First-principles data

| Compound | Space group | System | Functional | Remark | Mean electron mass [m_e] | measured |
|---|---|---|---|---|---|---|
| NbRb3Te4 | I-43m, #217 | - | PBEsol | - | 0.76 | - |
| tetragonal cesium lead bromide | - | - | HSE06 | - | 0.24 | - |
| 15R-zinc sulfide | - | -1.5% uniaxial strain along [0001] | HSE06 | - | 0.20 | unstrained ZnS (phase not stated): electron mass = 0.28 m_e (300 K) |
| Nb9AsO25 | P4/n, #85 | +1.5% uniaxial strain along [110] | r²SCAN | - | 1.09 | - |
| Mg7CdS6Se2 | P3m1, #156 | +2% biaxial strain in the (0001) plane | HSE06 | - | 0.27 | - |
| strontium titanate | I4/m, #87 | +2% biaxial strain in the (001) plane, other dimensions held | PBEsol | doubtful | 2.03 | SrTiO3 (Pm-3m): electron mass = 1.5 mₑ (a cyclotron mass, at a low temperature, by quantum oscillations, on electron-doped single crystals) |
| Bi2CdK2Rb2 | R-3m, #166 | +2% biaxial strain in the (10-10) plane, other dimensions held | PBEsol | doubtful: the gap is so narrow that the bands may be inverted | 0.17 | - |
| AlLaSe3 | R-3c, #167 | - | r²SCAN | - | 0.74 | - |
| hexagonal potassium bismuthide | P6_3/mmc, #194 | at 4 GPa | PBEsol | - | 0.10 | - |
| Zn2BaSi2O7 | Cmcm, #63 | - | mTASK | - | 0.47 | - |
| delafossite CuLaO2 | R-3m, #166 | -0.8% biaxial strain in the (10-10) plane | r2SCAN+D4 | - | 0.71 | - |
| FeMgRbCsH6 | P3m1, #156 | - | PBEsol | doubtful | 1.08 | - |
| NiCo2HfO6 | R3 | +0.8% biaxial strain in the (0001) plane | HSE06 | - | 1.37 | - |
| HfPbS3 | R3c, #161 | -2.4% biaxial strain in the (0001) plane, other dimensions held | HSE06 | - | 0.37 | - |
| scandium(III) sulfide | Fddd, #70 | +0.8% uniaxial strain along [001] | HSE06 | doubtful | 0.46 | - |
| AsOF | Cc, #9 | +1% biaxial strain in the (100) plane | r²SCAN | - | 0.88 | - |